Mo₃Se₄Te₂ in P3m1, #156, under 4 GPa by optB86b-vdW -> calculated bandgap energy 0.38 eV
Al8As7Sb in I-42m by evGW0@r2SCAN -> calculated bandgap energy 2.02 eV
Pd₂Ni₃In₂ in C2/m, #12, strained +4.5% in shear between [100] and [010] by HSE06 -> calculated bandgap energy 0.00 eV
TaSi2 in Pnma by HSE06 -> calculated bandgap energy 0.00 eV; vs measured: TaSi2 (P6422): band gap 0 eV (a metal, no gap)
Cs₂AgCuTe₂ in P6̄m2, #187 by PBEsol+D3(BJ)+SOC -> calculated bandgap energy 0.24 eV
Co2RuPd in P21/m by PBEsol -> calculated bandgap energy 0.00 eV
Lu₃CuSiSe₇ in P6₃, #173 by HSE06 -> calculated bandgap energy 2.52 eV
TaW₇ in C2/m, #12, under uniaxial strain of -1.6% in the [100] direction by r2SCAN -> calculated bandgap energy 0.00 eV
Al₂FeCu₂ in I4/mmm, #139 by r2SCAN -> calculated bandgap energy 0.00 eV
Ba₃ZrTi₂O₉ in Amm2, #38 by r2SCAN -> calculated bandgap energy 2.49 eV
TaRuCo₂ in I4/mmm, #139 by PBEsol -> calculated bandgap energy 0.00 eV
Sr₂CaB₆O₁₂ in R3̄, #148, fixed Ba₂CaB₆O₁₂ cell by r2SCANh -> calculated bandgap energy 6.33 eV
LuSe2 in C2/m by HSE03 -> calculated bandgap energy 1.45 eV
Zr2VS4Te2 in Cm by HSE06+D3(BJ) -> calculated bandgap energy 0.00 eV
Cs₄BiSbO₅ in Cm, #8 by PBEsol -> calculated bandgap energy 2.76 eV
C₁₀H₂F₄O₂S in P1̄, #2 by DD-RSH-CAM -> calculated bandgap energy 6.10 eV